{"formula": "MgHgTe₂", "sg": "R3m", "xc": "DD-r2SCANH with spin-orbit coupling", "energy by which the lowest direct gap exceeds the band gap with the DD-r2SCANH functional [eV]": 0.00}
{"formula": "Sr₂ScO₂(BO₃)", "sg": "Ima2", "case": "(411) slab", "xc": "DFT-r2SCAN", "surface energy per unit area [J/m²]": 1.2}
{"formula": "HfZr11Si6", "sg": "Fmm2", "xc": "DFT-r2SCAN", "ρ_calc [g cm⁻³]": 6.45, "ΔE vs. competing phases [meV atom⁻¹]": 1, "atomisation energy per atom [eV atom⁻¹]": 6.21, "electronic DOS g(EF) [per eV per atom]": 0.43}
{"formula": "TiMoBC", "sg": "Cmcm", "xc": "DFT-r2SCAN", "formation energy [eV atom⁻¹]": -0.8}
{"formula": "PbSi2O6", "sg": "P-31m", "xc": "PBE0", "formation energy [eV atom⁻¹]": -2.1}
{"formula": "LiGaBr₄", "sg": "I-4", "xc": "DFT-HSE06", "calculated band gap [eV]": 5.0}
{"formula": "HfV₄O₁₂", "sg": "R-3", "xc": "DFT-r2SCAN", "B0 [GPa]": 35}
{"formula": "WRe₃ON₇H₄", "sg": "Pm", "xc": "r2SCAN+rVV10", "ρ_calc [g cm⁻³]": 9.90, "ΔE vs. competing phases [meV atom⁻¹]": 3, "atomisation energy per atom [eV atom⁻¹]": 5.35}
{"formula": "Al₃PS₃", "sg": "Pmn2₁", "xc": "HSE06 with spin-orbit coupling where it matters, at 300 K", "valence-band DOS effective mass md* from HSE06 [mₑ]": 2.79}
{"formula": "TlZr₂AsSe₂(0001) surface", "sg": "R-3m", "xc": "r2SCAN+rVV10", "vacuum work function [eV]": 3.0}
{"formula": "YFeSi", "sg": "Pnma", "xc": "DFT-r2SCAN", "largest site-resolved magnetic moment [Bohr magnetons]": 2.63, "saturation magnetic polarisation Js [T]": 0.00, "absolute DOS spin polarization at EF [%]": 0.00}
{"formula": "Sr2BiGaO6", "sg": "P21/c", "xc": "a search for surface states (r2SCAN)", "remark": "may differ on a face or cut of like energy; a learned potential puts a cut that couldn't be used 0.18 J/m² lower", "calculated portion of the bandgap spanned by surface states [eV]": 0.76, "calculated intrusion of filled surface bands into the bulk gap [eV]": 0.76, "calculated extent of unoccupied surface states into the band gap [eV]": 0.00}
{"formula": "VSeS", "sg": "Imma", "xc": "DFT-PBEsol", "volume per atom [A^3/atom]": 17}
{"formula": "Zr₂O₃(001) surface", "sg": "P-4m2", "xc": "DFT-r2SCAN", "surface energy per unit area [J/m²]": 1.5}
{"formula": "TiSi5N8", "sg": "Pm", "xc": "DFT-HSE06", "net magnetization [μ_B/atom]": 0.0}
{"formula": "In₂ZrSe₂(01-13) surface", "sg": "P-3m1", "xc": "r2SCAN+rVV10", "remark": "perhaps lowered by a distortion", "surface energy per unit area [J/m²]": 0.3}
{"formula": "Hf₄Ir₇Ge₆", "sg": "Im-3m", "xc": "r2SCAN, for its lowest face", "E_surf [J/m²]": 1.73, "WF [eV]": 4.51}
{"formula": "LaNi₃Al₂", "sg": "P4/nmm", "xc": "DFT-r2SCAN", "volume per atom [A^3/atom]": 17}
{"formula": "bronze-phase TiO₂", "xc": "DFT-r2SCAN", "surface energy weighted by Wulff facet area fractions [J/m²]": 0.78, "fractional area of the dominant set of symmetry-equivalent faces on the Wulff polyhedron [%]": 36, "degree of flatness of the equilibrium particle shape": 1.13, "particle elongation (Gibbs–Wulff construction)": 1.38, "Wulff shape sphericity Ψ": 0.86, "formation energy ΔEf for a 5 nm crystallite [eV atom⁻¹]": -3.243, "measured": "TiO2 (rutile, P42/mnm): mean surface energy = 2.2 J/m² (surface enthalpy)"}
{"formula": "Y₁₉Ir₄In₁₇", "sg": "P4/m", "xc": "DFT-r2SCAN", "formation energy [eV atom⁻¹]": -0.7}
{"formula": "V₄O₉", "sg": "C2/m", "xc": "r2SCAN+U+rVV10", "volume per atom [A^3/atom]": 12, "measured": "V4O9 (Pnma): volume = 11.76 Å³/atom (diffraction)"}
{"formula": "MgIrCu", "sg": "Imma", "case": "neutral Mg vacancy (V_Mg), μ_Mg at the Mg-rich limit", "xc": "DFT-PBEsol", "formation energy [eV]": 2.5}
{"formula": "Sc₁₅VRu₈OsPt₇", "sg": "Cm", "xc": "DFT-r2SCAN", "formation energy [eV atom⁻¹]": -0.9}
{"formula": "Ba₂La₂GeS₃", "sg": "Pmma", "xc": "r2SCAN+rVV10", "shear modulus [GPa]": 33, "tensile modulus [GPa]": 82}
{"formula": "Zr₃Be₂Pb₂Si₂", "sg": "P-3m1", "xc": "DFT-r2SCAN", "shear modulus [GPa]": 58, "tensile modulus [GPa]": 144}
{"formula": "Tl₄Al₆SiS₁₃", "sg": "I-4c2", "xc": "DFT-r2SCAN", "ρ_calc [g cm⁻³]": 3.65, "atomisation energy per atom [eV atom⁻¹]": 4.12}
{"formula": "Cs₃Cu₃P₂", "sg": "R-3m", "xc": "DFT-r2SCAN", "calculated band gap [eV]": 1.3}
{"formula": "Ba₂Ir₃O₈", "sg": "C2/m", "xc": "DFT-r2SCAN", "net magnetization [μ_B/atom]": 0.0}
{"formula": "ScNbSi₂O₈", "sg": "I-4m2", "xc": "DFT-r2SCAN", "ρ_calc [g cm⁻³]": 4.29, "ΔE vs. competing phases [meV atom⁻¹]": 44, "atomisation energy per atom [eV atom⁻¹]": 6.69}
{"formula": "Hf3Sn7O20", "sg": "P2/m", "case": "(001) surface", "xc": "DFT-r2SCAN", "surface energy per unit area [J/m²]": 1.5}
{"formula": "Zn₃Al₆SiP₄Se₈", "sg": "I-4", "xc": "DFT-r2SCAN", "volume per atom [A^3/atom]": 22}
{"formula": "KMo₄Se₂S₆", "sg": "P-1", "xc": "DFT-r2SCAN", "shear modulus [GPa]": 21, "tensile modulus [GPa]": 53}